Task: estimate the PBEsol+D3(BJ) result for a zinc-blende HgS(110) slab (thickness t = 4.2 Å).
Answer: theoretical band gap 1.2 eV
Experiment gives HgS (F-43m) an optical gap of 0.54 eV (film, absorption edge from transmission and reflection).

Q: What does SevenNet-l3i5 (machine-learned potential) give for beta-quartz GeO2 [P6222]?
A: The volume is 17 Å³/atom.
Experiment gives GeO2 (P42/mnm) a volume of 9.23 Å³/atom (diffraction).

Task: estimate the DFT-r2SCAN result for the (101) surface of PdPb2 [I4/mcm] (8.9 Å film) (remark: doubtful: it includes the strain energy of another functional's geometry).
Answer: surface energy 0.5 J/m2

Q: What does RPBE give for an Ag(111) slab (thickness t = 12.0 Å)?
A: The surface energy is 0.6 J/m2.
Measurements on Ag (Fm-3m) find a mean surface energy of 1.14 J/m².